DFT results

With DFT-PBE, we obtain for SrNb₂O₆ (strontium metaniobate) in P4/mmm (+2.25% biaxial strain parallel to (001)) an ε_∞ (isotropic average) of 6.127, a long-wavelength index of refraction (isotropic average) of 2.475 and a n_e − n_o of -0.020.
With PBE+U, we obtain for NaV3Fe2O8 in R3m an average volume per atom of 12 Å3/atom.
With DFT-PBE, we obtain for ordered W₀.₅Mo₀.₅N in P3̄m1 (-1.5% uniaxial strain parallel to [11̄00]) an electronic density of states near the Fermi level (within about 0.2 eV) of 0.434 states/eV per atom and a Fermi velocity averaged over the Fermi surface of 7.435 10⁵ m/s.
With DFT-PBE, we obtain for SnHfS₂Se₂ in P3̄m1 (lattice parameters set to SnPtS₂Se₂ values) a calculated bandgap of 0.0 eV.
With DFT-PBE, we obtain for B2 ruthenium aluminide in Pm3̄m (+1.6% uniaxial strain parallel to [001]) an average volume per atom of 14 Å3/atom. In experiments on unstrained RuAl (Pm-3m), the volume is 13.39 Å³/atom (diffraction).
Calculations on rhombohedral barium titanate (-1% uniaxial strain parallel to [0001]) with DFT-PBE yield a cell parameter a of 5.754 Å, a c-axis length of 7.026 Å, a mass density of 5.767 g/cm3, a mean distance to the closest neighbouring atom of 2.060 Å, a shortest center-to-vertex distance in the Ba coordination polyhedron of 2.792 Å and a largest Ba–ligand distance in the first coordination shell of 2.954 Å. As measured, unstrained BaTiO3 (R3m) has a = 5.657, c = 6.957 Å (diffraction). As measured, unstrained BaTiO3 (tetragonal, P4mm) has a density of 6.02 g/cm³ (calculated from crystal structure).
Calculations on PbHfO2S in P4/mmm (at 6 GPa) with DFT-PBE yield a calculated bandgap of 1.4 eV.
With PBE+D3(BJ), we obtain for ZrSSe in P3m1 (lattice parameters set to MoSSe values) a mean distance to the closest neighbouring atom of 2.549 Å and an average nearest-neighbor distance at the 6-coordinate Zr site of 2.566 Å.
Calculations on ordered ZnSe₀.₅Te₀.₅ in R3m with MACE-MPA-0 (machine-learned potential) yield an average volume per atom of 27 Å3/atom.
Calculations on a 2D sheet of ordered InSe₀.₅S₀.₅ with PBE+D3(BJ) (remark: doubtful) yield an electron affinity χ of 4.4 eV.
Calculations on NaSb₃O₉ in P6/mmm (+1% biaxial strain parallel to (0001)) with DFT-PBE yield an average volume per atom of 15 Å3/atom.
With DFT-PBEsol, we obtain for ZnGaAlO4 in Imma (+2.4% biaxial strain in the (001) plane) a m_e* of 0.28 m₀.
Calculations on Ag₃AsSe₃ in R3c (-3% biaxial strain parallel to (0001)) with r2SCAN+D4 yield a hole effective mass m_h* harmonically averaged over directions of 0.495 m₀.
With DFT-PBEsol, we obtain for Na2TiO3 in C2/c (+1% uniaxial strain along [001], other dimensions held) (remark: doubtful) a hole effective mass m_h* harmonically averaged over directions of 1.430 m₀.
With r2SCAN+rVV10, we obtain for V₂Se₅ in I4/mmm (P = 6 GPa) (remark: doubtful: the k-mesh, or the interpolation on it, may be too coarse) an electronic density of states near the Fermi level (within about 0.2 eV) of 0.647 states/eV per atom.
With PET-OMAD-S (machine-learned potential), we obtain for BC8 germanium a frequency of the lowest Γ-point optical mode (negative values denote imaginary frequencies) of 61.99 cm-1.
With DFT (r2SCAN), we obtain for Cd₃SSe₂ in I4̄m2 (remark: without LO-TO splitting) an ω_max(Γ) of 258 cm-1.
With r2SCAN+rVV10, we obtain for ordered Ge₀.₅Sn₀.₅C in P6̄m2 a formation enthalpy of 1.2 eV per atom.
Calculations on ZrTiO4 in P-4m2 (on the lattice of GeTiO4) with DFT-PBE yield a hole effective mass m_h* harmonically averaged over directions of 1.174 m₀.
With DFT-PBE, we obtain for marcasite-type ruthenium diantimonide a cell parameter a of 6.023 Å, a b of 6.749 Å, a c-axis length of 3.226 Å, a mass density of 8.728 g/cm3 and a mean distance to the closest neighbouring atom of 2.652 Å. In experiments on it, a = 5.951, b = 6.674, c = 3.179 Å (diffraction, on the paper's own axes) and the density is 9.063 g/cm³ (loellingite, 298 K).
With rev-vdW-DF2, we obtain for AuBS₂ in Pmc2₁ a formation enthalpy of -0.1 eV per atom.
With DFT-PBE, we obtain for Y5Si3C in P63/mcm (+1.2% uniaxial strain along [1-100]) (remark: doubtful: the average over energy may be far from the value at the Fermi level itself, and can even change the other way) an electronic density of states near the Fermi level (within about 0.4 eV) of 0.575 states/eV per atom.
Calculations on cristobalite-type aluminum phosphate in I4̄ with DFT (LDA) yield an elastic modulus C33 of 59.20 GPa, an elastic modulus C44 of 13.16 GPa, a VRH Poisson's ratio of 0.098, a polycrystalline longitudinal sound velocity of 4.452 km s⁻¹, a polycrystalline shear wave velocity of 2.973 km s⁻¹ and a Debye temperature (elastic) of 390.9 K. Experimentally, AlPO4 (α-quartz type, P3121) has a Poisson's ratio of 0.09 (298 K, Hill average from single-crystal constants, ultrasonic pulse), a longitudinal speed of sound of 5.29 km/s (298 K, Hill average from single-crystal constants, ultrasonic pulse), a transverse speed of sound of 3.55 km/s (298 K, Hill average from single-crystal constants, ultrasonic pulse) and a Debye temperature of 492.5 K (298 K, from elastic constants, ultrasonic pulse).
With DFT-PBE, we obtain for InSbSe₃ in Immm a mass density of 6.033 g/cm3, a mean distance to the closest neighbouring atom of 2.838 Å, a cell parameter a of 4.087 Å, a b of 5.842 Å, a c-axis length of 21.83 Å and an average nearest-neighbor distance at the 6-coordinate In site of 2.899 Å. As measured, InSbSe3 (α, orthorhombic) has a density of 6.11 g/cm³ (calculated from lattice parameters).